DFT results

r2SCAN predicts that Na₃IrO₄ (space group #65) (remark: without LO-TO splitting) has a highest zone-center phonon frequency of 674 cm-1.
r2SCAN+rVV10 predicts that C₆H₄KN₃O₃S (space group #19) (remark: without LO-TO splitting) has a highest zone-center phonon frequency of 3182 cm-1.
r2SCAN predicts that PtAg₃ (space group #221) (remark: without LO-TO splitting) has a highest zone-center phonon frequency of 177 cm-1.
r2SCAN predicts that Ca₂Ag₂IrO₆ (space group #12) (remark: without LO-TO splitting) has a highest zone-center phonon frequency of 683 cm-1.
r2SCAN+U predicts that BiFe₂ScO₆ (space group #146) (remark: without LO-TO splitting) has a highest zone-center phonon frequency of 649 cm-1.
r2SCAN predicts that magnesium carbonate (space group #150) (remark: without LO-TO splitting) has a highest zone-center phonon frequency of 1466 cm-1. As measured, MgCO3 (R-3c) has a highest zone-centre phonon of 1446 cm⁻¹ (single crystal, Raman).
r2SCAN+rVV10 predicts that Ag₂BiInS₄ (space group #31) (remark: without LO-TO splitting) has a highest zone-center phonon frequency of 354 cm-1.
r2SCAN predicts that MgScVS4 (space group Imma) (remark: without LO-TO splitting) has a highest zone-center phonon frequency of 374 cm-1.
r2SCAN gives Sb₅O₆(PO₄) (space group #19) (remark: without LO-TO splitting) a highest zone-center phonon frequency of 1055 cm-1.
r2SCAN+rVV10 predicts that C₈H₂₄O₁₂Si₈ (space group #148) (remark: without LO-TO splitting) has a highest zone-center phonon frequency of 3135 cm-1.
r2SCAN+rVV10 predicts that C6H8AgIN2 (space group P-1) (remark: without LO-TO splitting) has a highest zone-center phonon frequency of 3501 cm-1.
r2SCAN+rVV10 predicts that PtSnSe₄ (space group #12) (remark: without LO-TO splitting) has a highest zone-center phonon frequency of 234 cm-1.
r2SCAN+rVV10 gives CsSnPS₄ (space group #62) (remark: has imaginary modes; without LO-TO splitting) a highest zone-center phonon frequency of 586 cm-1.
r2SCAN predicts that Ba₂InO₃Br (space group #129) (remark: without LO-TO splitting) has a highest zone-center phonon frequency of 577 cm-1.
r2SCAN gives NaBaPdH₃ (space group #194) (remark: without LO-TO splitting) a highest zone-center phonon frequency of 1564 cm-1.
r2SCAN gives vaterite-type yttrium borate (space group #15) (remark: without LO-TO splitting) a highest zone-center phonon frequency of 1204 cm-1.
r2SCAN gives Y₃AuS₆ (space group #2) (remark: without LO-TO splitting) a highest zone-center phonon frequency of 356 cm-1.
r2SCAN gives BaIn₂Si₃O₁₀ (space group #11) (remark: without LO-TO splitting) a highest zone-center phonon frequency of 1088 cm-1.
r2SCAN gives CaInGaO₄ (space group #63) (remark: without LO-TO splitting) a highest zone-center phonon frequency of 701 cm-1.
r2SCAN+U predicts that CuNiGaF6 (space group P-31c) (remark: without LO-TO splitting) has a highest zone-center phonon frequency of 504 cm-1.
r2SCAN+rVV10 predicts that KSnSb (space group #186) (remark: without LO-TO splitting) has a highest zone-center phonon frequency of 182 cm-1.
r2SCAN+rVV10 gives Bi2In4S9 (space group P21/m) (remark: without LO-TO splitting) a highest zone-center phonon frequency of 364 cm-1.
r2SCAN predicts that EuZrS3 (space group Pnma) (remark: without LO-TO splitting) has a highest zone-center phonon frequency of 398 cm-1.
r2SCAN+rVV10 gives cubic cesium tin tribromide (space group #221) (remark: without LO-TO splitting) a highest zone-center phonon frequency of 58 cm-1.